First-principles data

## cubic Al2AgNi (Fm-3m)
DFT-LDA results
D(E) averaged from about 0.2 eV below to about 0.2 eV above EF: 0.222 states/eV per atom
Fermi-surface average of vF: 11.11 10⁵ m/s

## TiGe2O6 (P-31m)
TPSS results
conduction-band effective mass: 1.22 m₀

## triclinic C54H58Ge2 (P-1)
r²SCAN+D3(BJ) results
remark: doubtful: it includes the strain energy of another functional's geometry
E_f: -0.07 eV atom⁻¹

## tetragonal Pt2UP2 (P4/nmm)
GGA-PBEsol results
crystallographic density Dx: 13.68 g/cm³
average nearest-neighbor distance: 2.512 Å
unit-cell parameter a: 4.268 Å
c lattice constant: 9.199 Å
average distance from the Pt site to its first coordination shell: 2.409 Å

## monoclinic Al4Ga2N3As3 (Cm)
r2SCAN meta-GGA results
D(E) averaged from about 0.4 eV below to about 0.4 eV above EF: 0.043 states/eV per atom

## trigonal Cu2Pt2Co (P-3m1), uniaxial strain ε = -2.4% along [0001]
r2SCAN meta-GGA results
magnetic moment: 0.48 Bohr magnetons per atom

## tetragonal NiPd3PtFe5 (P4mm), biaxially strained by -1.5% in the (100) plane
SevenNet-l3i5 (machine-learned potential) results
volume: 13.4 A^3/atom

## triclinic B5P2AsSb2 (P1), P1 ordering, 67% unlike pairs
DD-RSH-CAM results
calculated energy band gap: 1.55 eV

## Pb3MnBi2O9 (P-3m1), on the lattice of Ba3MnBi2O9
GGA-PBEsol results
D(E) averaged from about 0.4 eV below to about 0.4 eV above EF: 0.122 states/eV per atom
spin polarization ratio near the Fermi energy: 23.35 %
largest on-site spin moment: 2.653 Bohr magnetons

## orthorhombic AlCu5Nb2 (Pmmm)
PET-OMat-S (machine-learned potential) results
modulus of rigidity (Hill average): 31.25 GPa
modulus of elasticity (Hill average): 87.33 GPa
Poisson's ratio from the Hill-averaged bulk and shear moduli: 0.397
longitudinal sound speed in the polycrystalline material: 4.865 km/s
polycrystalline transverse sound velocity: 2.008 km/s
ΘD (elastic): 279.3 K

## BaAlBO3F2 (P63/m), at 12 GPa
RS-DDH results
calculated energy band gap: 10.66 eV
expt.: BaAlBO3F2 (P-62c) at ambient pressure: optical gap = 7.52 eV (UV absorption edge)

## keatite (SiO2), strained +2.4% in shear between [001] and [110]
GGA-PBEsol results
strain energy: 0.661 meV atom⁻¹
shearing stress: 0.619 GPa

## tetragonal RuGe2 (P4/mmm), lattice fixed to that of RuSi2
r2SCAN meta-GGA results
D(E) averaged from about 0.2 eV below to about 0.2 eV above EF: 0.296 states/eV per atom
modulus of rigidity (Hill average): 91.98 GPa
modulus of elasticity (Hill average): 246.5 GPa
elastic constant C11: 419.3 GPa
elastic constant C12: 131.5 GPa
elastic constant C13: 176.1 GPa

## orthorhombic LuF3 (Pmmn), lattice fixed to that of LaF3
mTASK results
mh* (harmonic average over directions): 2.817 m₀

## Mn4FePtNi4 (P4mm)
optB88-vdW results
D(E) averaged from about 0.2 eV below to about 0.2 eV above EF: 0.866 states/eV per atom
spin polarization ratio near the Fermi energy: -25.36 %
largest on-site spin moment: 3.391 Bohr magnetons

## trigonal PdMn5 (P-3m1)
r2SCAN meta-GGA results
remark: doubtful
D(E) averaged from about 0.2 eV below to about 0.2 eV above EF: 1.282 states/eV per atom

## La2Zr2O7 (Fd-3m), -1.2% biaxial strain in the (111) plane
GGA-PBEsol results
remark: doubtful
mh* (harmonic average over directions): 0.803 m₀

## HfTiVS6 (P3m1), on the lattice of HfTiVSe6
PBEsol+DMFT results
largest paramagnetic-state d-shell local moment at long times: 0.997 Bohr magnetons
maximum instantaneous local moment of a d shell: 1.901 Bohr magnetons
quasi-particle mass in units of the bare band mass: 1.960

## CSi7 (I-42m)
r2SCAN meta-GGA results
remark: without LO-TO splitting
highest phonon wavenumber at q = 0 (without LO–TO splitting): 692 1/cm

## monoclinic ZnCa2NSb (P21/m)
HSE06 hybrid DFT results
calculated energy band gap: 0.82 eV

## Ra2SH2 (I4/mmm)
TASK results
calculated minimum vertical band gap: 4.062 eV

## tetragonal Co5Y2P2 (P4/mmm), biaxially strained by +1.5% in the (001) plane
HSE06 hybrid DFT results
magnetic moment: 0.64 Bohr magnetons per atom

## tetragonal Ga4NiLa2Ge2 (I4/mmm)
MACE-MPA-0 (machine-learned potential) results
remark: without LO-TO splitting
highest phonon wavenumber at q = 0 (without LO–TO splitting): 209 1/cm

## Fe3Ge (Pm-3m), +2% biaxial strain in the (001) plane
TPSS results
calculated energy band gap: 0.00 eV

## rhombohedral Mg4HgSe2Te3 (R3m), uniaxial strain ε = -1.6% along [11-20]
AM05 results
calculated energy band gap: 0.90 eV

## Ti2Pt3 (Cmcm), +2.4% uniaxial strain along [001]
r2SCAN meta-GGA results
unit-cell parameter a: 14.13 Å
lattice constant b: 4.712 Å
c lattice constant: 4.746 Å
crystallographic density Dx: 14.31 g/cm³
average nearest-neighbor distance: 2.630 Å
minimum first-shell distance around Pt: 2.608 Å

## monoclinic C5H5NO3S (P21/c), external pressure of 2 GPa
PET-OMat-S+D3(BJ) (machine-learned potential) results
lowest q = 0 optical phonon frequency ν_opt (minus sign if imaginary): 39.40 1/cm

## monoclinic InHg2AgSe4 (C2)
r2SCAN meta-GGA results
calculated energy band gap: 0.00 eV

## orthorhombic SnAl2GaRhSc3Ge (Ima2)
MS-PBEl results
D(E) averaged from about 0.4 eV below to about 0.4 eV above EF: 0.346 states/eV per atom

## monoclinic Cu2Au7 (C2/m)
HSE06 hybrid DFT results
D(E) averaged from about 0.2 eV below to about 0.2 eV above EF: 0.242 states/eV per atom

## tetragonal MgLa2BaS5 (I4/mcm), uniaxial strain ε = +2% along [110]
r2SCAN meta-GGA results
average transverse strain: -0.476 %

## VMn2GaO6 (R3), -1.6% biaxial strain in the (0001) plane
HSE06 hybrid DFT results
largest on-site spin moment: 4.252 Bohr magnetons